First-principles data

Q: What does DFT-r2SCAN give for In4GaP4As (No. 119) (at 1 GPa) (remark: without LO-TO splitting)?
A: The highest phonon wavenumber at q = 0 (without LO–TO splitting) is 346 cm-1.

Q: What does DFT-r2SCAN give for Cs3O4F (No. 139)?
A: The density of states within about 0.2 eV of the Fermi energy is 1.587 states/eV per atom.

Task: estimate the DFT-r2SCAN result for rock-salt indium monotelluride.
Answer: length of lattice vector a 6.229 Å, mass per unit volume 6.662 g/cc, ⟨d_NN⟩ 3.114 Å, smallest first-neighbour distance of indium 3.114 Å and longest In bond length in the first coordination shell 3.114 Å
In experiments on it, a = 6.154 Å (NaCl type, metastable, retained from high pressure, X-ray powder diffraction). In experiments on InTe (tetragonal, I4/mcm), the density is 6.29 g/cm³.

Task: estimate the PET-OMAD-S+D3(BJ) (machine-learned potential) result for CdI2-type silicon disulfide (No. 164) (+2.25% uniaxial strain along [11-20]) (remark: without LO-TO splitting).
Answer: highest phonon wavenumber at q = 0 (without LO–TO splitting) 570 cm-1
As measured, unstrained SiS2 (bulk chain structure of edge-sharing tetrahedra, Ibam) has a highest zone-centre phonon of 630 cm⁻¹ (Raman).

Q: What does BEEF-vdW give for NaTlSe2 (No. 166) (remark: without LO-TO splitting)?
A: The highest phonon wavenumber at q = 0 (without LO–TO splitting) is 176 cm-1.

Q: What does r²SCAN+rVV10 give for GeBi4Te7 (No. 164) (-1.6% uniaxial strain along [11-20])?
A: The theoretical minimum direct band gap is 0.770 eV.
Experiment gives unstrained GeBi4Te7 (P-3m1) a band gap of 0.21 eV (powder, temperature dependence of resistivity in the intrinsic region).

Q: What does DFT-r2SCAN give for Ta2Mn2IrRh3 (No. 69) (remark: doubtful: it relaxed to a cell whose proportions differ from the given one's by over 8%)?
A: The bulk modulus B is 232 GPa.

Q: What does OFR2 give for CdZnHg2STe3 (No. 38)?
A: The volume is 30.4 Å³ per atom.

Q: What does r²SCAN+D3(BJ) give for InGa2B2As5 (No. 160) (on the lattice of InGa2B2P5)?
A: The density of states within about 0.2 eV of the Fermi energy is 0.068 states/eV per atom.

Task: estimate the DFT-r2SCAN result for MAX-phase Mo2GaC (-2% uniaxial strain along [1-100]).
Answer: cell length c 13.24 Å, mass per unit volume 8.666 g/cc, ⟨d_NN⟩ 2.262 Å, smallest first-neighbour distance of carbon 2.101 Å, longest C bond length in the first coordination shell 2.117 Å and mean transverse normal strain 0.548 %
In experiments on unstrained Mo2GaC (P63/mmc), a = 3.01, c = 13.18 Å (powder) and the density is 8.79 g/cm³ (theoretical density from lattice parameters).

Q: What does r²SCAN+D3(BJ)-ATM give for RbSc2Br7 (Cmmm)?
A: The lowest ω_opt(Γ) (< 0 if imaginary) is 31.83 cm-1, the average high-frequency dielectric constant is 4.098 and the long-wavelength index of refraction (isotropic average) is 2.024.

Q: What does DFT-PBEsol give for YAuZn2Ge (I4mm)?
A: The ΔE_f is -0.57 eV atom⁻¹.

Q: What does DFT-r2SCAN give for WCo2Cu (I4/mmm) (on the lattice of WRh2Cu)?
A: The magnetic moment is 0.66 Bohr magnetons per atom.

Q: What does DFT-PBEsol give for LiCuHfBr6 (No. 146)?
A: The average high-frequency dielectric constant is 4.280, the long-wavelength index of refraction (isotropic average) is 2.069 and the birefringence Δn (n_e − n_o) is -0.269.

Task: estimate the DFT-r2SCAN result for YNi4Sn (No. 65).
Answer: lowest ω_opt(Γ) (< 0 if imaginary) 92.14 cm-1

Q: What does DFT-r2SCAN give for CuNiSn4 (P4/mmm)?
A: The electrical resistivity at 300 K is 11.2 μΩ cm.